Compound & Space group & System & Functional & Remark & Result & experimental value \\
\hline
Ru$_{2}$Si & P$\bar{6}$2m & on the lattice of Co2Si & HISS & - & computed VBM–CBM gap 0.00 eV & - \\
ordered Cd$_{0.8}$Mg$_{0.2}$S$_{0.8}$Se$_{0.2}$ & R3m & - & PBEsol & - & atomic volume 24.9 Å³ per atom & - \\
ZnCu$_{2}$Br$_{4}$ & P$\bar{4}$2m & - & AM05 & - & Debye temperature from elastic constants 167.3 K & - \\
galena (PbS) & Fm-3m & +3% shear strain between [110] and [001] & rVV10 & without LO-TO splitting & ω$_{max}$(Γ) 71 cm^-1 & unstrained PbS (Fm-3m): highest zone-centre phonon 65 cm⁻¹ (at 300 K) \\
AlCd$_{2}$ & Cmmm & on the lattice of Zn2Al & r2SCAN & - & computed VBM–CBM gap 0.00 eV & - \\
zircon-type LuVO4 & I41/amd & at 6 GPa & r2SCAN & - & min. optical phonon freq. at Γ (imag. as negative) 52.39 cm^-1; average ε$_{∞}$ 4.219; zero-frequency electronic refractive index (directional average) 2.054; birefringence (n$_{e}$ − n$_{o}$) 0.172 & - \\
ZnSiO$_{3}$ (zinc metasilicate) & Ibam & - & evGW@r2SCAN & - & computed VBM–CBM gap 7.32 eV & - \\
ScNbRuFe & F-43m & - & HSE06 & - & computed VBM–CBM gap 0.00 eV & - \\
ordered Ga$_{0.2}$Al$_{0.8}$P & I$\bar{4}$m2 & - & PET-OMAD-S (machine-learned potential) & - & compression modulus 82 GPa & - \\
VInO$_{2}$ & R$\bar{3}$m & - & PET-OMat-S (machine-learned potential) & without LO-TO splitting & ω$_{max}$(Γ) 522 cm^-1 & - \\
Mo$_{3}$Co & Immm & -0.5% uniaxial strain along [001] & r2SCAN & - & min. optical phonon freq. at Γ (imag. as negative) 156.9 cm^-1 & - \\
ScYSb & P4/nmm & - & PBEsol & - & electrical resistivity at 300 K 43.3 μΩ-cm & - \\
rhombohedral alite (tricalcium silicate) & - & +0.5% uniaxial strain along [0001] & PBEsol & - & min. optical phonon freq. at Γ (imag. as negative) 72.60 cm^-1; average ε$_{∞}$ 3.276; zero-frequency electronic refractive index (directional average) 1.810; birefringence (n$_{e}$ − n$_{o}$) 0.004 & unstrained Ca3SiO5 (hatrurite, R3m): refractive index 1.718 (at 589 nm, along c), size of the birefringence 0.006 (at 589 nm, approximate value, natural mineral) \\
Pt$_{5}$MgAs & P4/mmm & - & LDA & - & DOS near E$_{F}$ (about ±0.2 eV) 0.434 states/eV per atom & - \\
BaCdOS & P63mc & - & r2SCAN+D3(BJ)-ATM & - & E$_{f}$ -1.94 eV atom⁻¹ & - \\
LuAsO4 & I41/amd & - & PBEsol & - & elastic stiffness coefficient c$_{44}$ 69.12 GPa; largest normal-mode wavenumber at the simulation cell's Brillouin-zone center 867.4 cm^-1; Poisson's ratio (Voigt–Reuss–Hill average) 0.309; polycrystalline longitudinal elastic wave velocity v$_{l}$ 5.821 km/s; transverse acoustic velocity v$_{T}$ in polycrystalline form 3.058 km/s; Debye temperature from elastic constants 436.8 K & - \\
TaCr & Pm-3m & - & r2SCAN & - & density 13.22 g/cc; mean nearest-neighbour distance 2.669 Å; a 3.082 Å; mean bond length between the Cr site and its 8 nearest neighbours 2.669 Å & - \\
KNaCs2Se2 & P4mm & - & r2SCAN+D3(BJ) & - & E$_{f}$ -1.08 eV atom⁻¹ & - \\
SnAgSb & F$\bar{4}$3m & +2.25% uniaxial strain along [001] & r2SCAN & - & total energy per atom referenced to zero strain 2.176 meV per atom; uniaxial normal stress (compression negative) 1.121 GPa & - \\
TiSnO4 & Cmmm & on the lattice of HfSnO4 & WC & - & computed VBM–CBM gap 1.19 eV & - \\
Mo$_{2}$BGe & P6$_{3}$/mmc & - & PET-OMat-S (machine-learned potential) & - & E$_{f}$ -0.25 eV atom⁻¹ & - \\
GaMn$_{2}$AgTe$_{4}$ & I$\bar{4}$2m & - & SevenNet-l3i5 (machine-learned potential) & - & compression modulus 41 GPa & - \\
La4S2TeSeH4 & C2/m & -1.5% biaxial strain in the (010) plane & r2SCAN & - & total energy per atom referenced to zero strain 4.423 meV per atom; average in-plane stress (tensile positive) -2.446 GPa & - \\
CoGe$_2$IrLu & I$\bar{4}$m2, no. 119 & with the lattice vectors of LaCoIrGe$_2$ & r2SCAN & without LO-TO splitting & ω$_{max}$(Γ) 241 cm^-1 & - \\
ordered Hg$_{0.2}$Mg$_{0.8}$Se$_{0.4}$Te$_{0.6}$ & R3m & - & HSE06 & - & computed lowest direct band-gap energy E$_{dir}$ 1.564 eV; hole conductivity effective mass (directional harmonic mean) 0.299 mₑ & - \\
Ba4PbO5 & I4 & +1% biaxial strain in the (001) plane & HSE06 & - & computed lowest direct band-gap energy E$_{dir}$ 3.864 eV & - \\
Al$_{2}$PtNi & Fm$\bar{3}$m & - & EAM (force field) & without LO-TO splitting & ω$_{max}$(Γ) 258 cm^-1 & - \\
Sn2STe3 & P-3m1 & - & rVV10 & without LO-TO splitting & ω$_{max}$(Γ) 238 cm^-1 & - \\
Ti$_{2}$HfSiO$_{8}$ & Cmm2 & - & PBEsol & - & electron band mass 1.26 mₑ & - \\
VMgO$_{3}$ & Cmcm & -3% uniaxial strain along [001], other dimensions held & HSE06 & - & mean nearest-neighbour distance 1.804 Å; shortest center-to-vertex distance in the V coordination polyhedron 1.633 Å; longest V bond length in the first coordination shell 1.633 Å & - \\
CaNaAs & F$\bar{4}$3m & - & SCAN & - & atomic volume 27.5 Å³ per atom & - \\
Cl$_5$Cs$_2$OTa & I4mm, #107 & - & DSH & - & computed VBM–CBM gap 6.23 eV & - \\